Simulation summary

We ran r²SCAN+rVV10 on the (10-14) surface of CsHfTe2 (R-3m) and found that its specific surface energy is 0.3 J/m2.

When Ge1 Hf2 Si1 Zn2 (#31) is calculated with r²SCAN, the E_form is -0.5 eV/atom.

When Na3Sr2TaO6 (Fddd) is calculated with r²SCAN, the atomic volume is 14 Å3/atom.

When As1 Nd3 Te3 (#161) is calculated with r²SCAN+rVV10 (remark: 4f moments left out), the net magnetic moment μ is 0.0 μB/atom.

We ran r²SCAN on Al1 B2 Fe2 (#127) and found that its highest magnetic moment on any atom is 1.57 μB, its magnetic polarization J is 0.79 T, its absolute value of the spin polarization at EF is 86 % and its energetic preference for ferromagnetism over the lowest-lying alternative ordering is 64 meV per magnetic atom. Experimentally, Al1 B2 Fe2 (Cmmm) has an ordered moment of 1.22 μB (for Fe, 5 K, SQUID saturation magnetization per Fe atom). Experimentally, FeAl0.5B (alloy, Cmmm) has a saturation moment per atom of 0.476 μB (2 K, SQUID saturation magnetization).

We ran r²SCAN, with faces that a learned potential relaxed and DFT didn't on N5 Zr4 (#87) and found that its 5 nm particle formation energy from slabs optimized with a machine learning potential rather than DFT is -1.614 eV/atom.

When As1 Se3 Si2 Zr3 (#59) is calculated with r²SCAN, the bulk modulus K is 87 GPa.

When the (10-10) face of Al3 Ge2 O14 Sb1 Sr3 (#150) is calculated with r²SCAN, the specific surface energy is 1.1 J/m2.

We ran r²SCAN on Al8 C3 N4 (#166) and found that its net magnetic moment μ is 0.0 μB/atom.

We ran r²SCAN+rVV10 on I4 Li2 Sn1 (#166) and found that its bulk modulus K is 13 GPa.

We ran HSE06 on Sb4 Se3 Te3 (#8) and found that its calculated Eg (direct) is 0.31 eV and its calculated band gap in the presence of spin-orbit coupling is 0.00 eV. In the lab, Sb2Se1.5Te1.5 (alloy) shows an optical gap of 0.09 eV (optical properties).

When Hf7Nb42Ge23 (Pm) is calculated with r²SCAN, the bulk modulus K is 172 GPa.

When Ta17 Ti8 W7 (#225) is calculated with r²SCAN, the modulus of rigidity is 54 GPa and the modulus of elasticity in tension is 148 GPa.

When Cu1 Er1 O2 (#166) is calculated with r²SCAN (remark: 4f moments left out), the net magnetic moment μ is 0.0 μB/atom.

When HfAgAsO (P4/nmm) is calculated with r²SCAN, the ρ_calc is 9.95 g/cm3, the energy relative to competing phases is 209 meV atom⁻¹ and the cohesive energy (E_coh) is 5.27 eV/atom.

When Cd1 F1 O4 Ti1 Y1 (#62) is calculated with HSE06, the calculated Eg (direct) is 4.27 eV and the ρ_calc is 5.02 g/cm3.

We ran r²SCAN on the (110) face of Heusler Fe2TiGe (spin polarization neglected) and found that its work function Φ is 4.4 eV.

We ran r²SCAN on C4 Ta1 W3 (#187) and found that its bulk modulus K is 376 GPa.

When Pt3GaSi5 (Pmn21) is calculated with r²SCAN, the bulk modulus K is 152 GPa.

We ran r²SCAN on Th2Ta (I4/mcm) and found that its net magnetic moment μ is 0.0 μB/atom.

When the (001) face of Ag2 Ru1 Ti2 (#139) is calculated with r²SCAN, the specific surface energy is 1.0 J/m2.

When Gd3 H2 N3 O1 Si1 (#36) is calculated with r²SCAN (remark: the magnetic order is undecided), the net magnetic moment μ is 0.7 μB/atom.

We ran r²SCAN on L21 Fe2NbAl and found that its bulk modulus K is 227 GPa.

When the (010) surface of Fe5Co9NiSi5 (Imm2) is calculated with r²SCAN (remark: on the FeCo2Si side of (010), O next to Fe, H to Co and Fe), the r²SCAN barrier height ΔE‡ for dissociating adsorbed H2O is 0.68 eV, the activation barrier Ea for dissociative adsorption of H2O(g) calculated with the r2SCAN functional is 0.14 eV and the ETS for H2O dissociation in r2SCAN is 0.14 eV.